Computed values

tetragonal silver gallium sulfide by r²SCAN (remark: without LO-TO splitting) -> highest optical phonon frequency at Γ 359 cm⁻¹ [lab value: highest zone-centre phonon = 368.3 cm⁻¹ (E(TO) mode)]
Ag4GeCS6 (Cm) by r²SCAN (remark: without LO-TO splitting) -> highest optical phonon frequency at Γ 936 cm⁻¹
trigonal ordered In$_{0.5}$Ga$_{0.5}$N (P3m1, trigonal), pressurized to 6 GPa by GGA-PBEsol (remark: without LO-TO splitting) -> highest optical phonon frequency at Γ 679 cm⁻¹
anti-CdI2-type silver oxide by LDA (remark: without LO-TO splitting) -> highest optical phonon frequency at Γ 349 cm⁻¹ [lab value: Ag2O (Pn-3m): highest zone-centre phonon = 540 cm⁻¹ (powder, 300 K, far-infrared absorption)]